Simulation summary

| compound | space group | system | functional | calculated energy gap [eV] | measured |
|---|---|---|---|---|---|
| OsAlO4 | P2_1/c | - | PBEsol+SOC | 0.0 | - |
| TiMo3S5Se3 | P3m1 | - | DFT (PBEsol) | 0.0 | - |
| Cu2Te | P6_3/mmc | - | HSEsol | 0.2 | Cu2Te (hexagonal): band gap 1.1 eV (300 K, direct, uncertain) |
| Na4AuCl3 | Pm-3m | - | DFT (r2SCAN) | 4.0 | - |
| InPS2Se2 | C2 | - | hybrid DFT (HSE06) | 2.9 | - |
| K2NaLiSe2 | P-4m2 | - | evGW@r2SCAN | 4.8 | - |
| La2Ni | I4/mcm | - | hybrid DFT (HSE06) | 0.0 | - |
| In5N4P | R3m | at 20 GPa | hybrid DFT (HSE06) | 0.0 | - |
| InAl4PAs4 | R3m | - | vdW-DF3-opt1 | 0.8 | - |
| RbScTe2 | P63/mmc | - | hybrid DFT (HSE06) | 1.7 | - |
| La2Y2PSbBi2 | P2/m | +1.2% biaxial strain in the (100) plane | MS-PBEl | 0.0 | - |
| In4NAs2Sb | I-42m | at 0.5 GPa | PBEsol+D3 | 0.0 | - |
| PtCu2Al | F-43m | - | DFT (r2SCAN) | 0.0 | - |
| HfZrGe2 | R-3m | - | hybrid DFT (HSE06) | 0.0 | - |
| HfIrGe | P-6m2 | - | DFT (r2SCAN) | 0.0 | HfIrGe (Pnma): band gap 0 eV (a metal, no gap) |
| GaAl2BP4 | Pmm2 | at 4.5 GPa | PBEsol+D3(BJ) | 0.6 | - |
| EuMn2Sb2 | P3m1 | - | DFT (PBEsol) | 0.0 | - |
| SrTiSi2O7 | Cmcm | +1.5% uniaxial strain along [001] | evGW0@r2SCAN | 7.6 | - |
| AgP3O6 | P2/m | - | DD-RSH-CAM | 3.2 | - |
| TaNiSi | P-62m | on the lattice of ZrNiSi | HSE12s+SOC | 0.0 | - |
| RbZnAuS2 | Cmme | - | WC | 1.7 | - |
| Cd2Hg3Zn3Te8 | P3m1 | - | r2SCAN+rVV10 | 0.4 | - |
| LaSeCl | Pnma | - | DFT (LDA) | 1.2 | - |
| Hg3Zn4Se7 | R3 | on the lattice of Cd3Zn4Se7 | r2SCAN+rVV10 | 0.6 | - |